First-principles data

At the HSE06 level, LiAgPb2F6 [R-3, rhombohedral] shows a calculated least direct gap of 5.03 eV, a calculated band gap with spin-orbit coupling of 4.69 eV and a calculated least direct gap with spin-orbit coupling of 4.75 eV. At the r²SCAN level, MnRhPdSn [I-4m2, tetragonal] shows a calculated band gap with spin-orbit coupling of 0.00 eV. At the r²SCAN level, HfZnGa6 [P4/mmm, tetragonal] shows an interband ε2 (0.5 eV) of 149, an interband ε2 (0.75 eV) of 92, an interband ε2 (1 eV) of 106, an interband ε2 (1.25 eV) of 65, an interband ε2 (1.5 eV) of 58 and an interband ε2 (2 eV) of 40. At the r²SCAN level, Gd2PdSi3 [P6/mmm, hexagonal] shows a permittivity at 633 nm (ε1) of 7.7 and a permittivity at 633 nm (ε2) of 21. According to r2SCAN+rVV10, C7H6ClNO5 [P21, monoclinic] has a volume of 10 Å³ per atom. In experiments on C7H6ClNO5 (P21), the volume is 10.40 Å³/atom (120 K, diffraction). At the r2SCAN shifted to the HSE06 gap level, Na2GePoO6 [P-31c, trigonal] shows an onset of direct absorption at 1 per μm of 3.18 eV, a calculated onset above band gap of 0.26 eV, an onset of direct absorption at 10 per μm of 3.54 eV, a direct absorption at 589 nm of 0.00 per μm and an efficiency of an ideal solar cell 0.5 μm thick by direct absorption of 3.2 %. At the r2SCAN+rVV10 level, AlPSe4 [P222, orthorhombic] shows a mean Bader charge (Al) of 2.24 e, a mean Bader charge (P) of 0.52 e and a mean Bader charge (Se) of -0.69 e. At the r²SCAN level, Ir2ZrAl [P4/mmm, tetragonal] shows an energy of formation of -1.0 eV per atom. At the r²SCAN level, Mn2PtZn [F-43m] shows a colour CIELAB (L*) of 73, a colour CIELAB (a*) of -3, a colour CIELAB (b*) of 4 and a colour CIELAB (C*) of 5. According to r2SCAN+rVV10, Ag4GeTe3 [Cc] has a band centre from the valence band top (filled shells, Te 5s) of -11.42 eV, an electrons per atom (filled shells, Te 5p) of 4.5 and a band centre from the valence band top (filled shells, Te 5p) of -2.88 eV. According to r²SCAN, HfZr2TiCu2 [P4mm, tetragonal] has a colour CIELAB (L*) of 81, a colour CIELAB (a*) of -2, a colour CIELAB (b*) of -2 and a colour CIELAB (C*) of 3. At the HSE06 level, La12Cu6O25 [C2, monoclinic] shows a calculated band gap of 1.3 eV.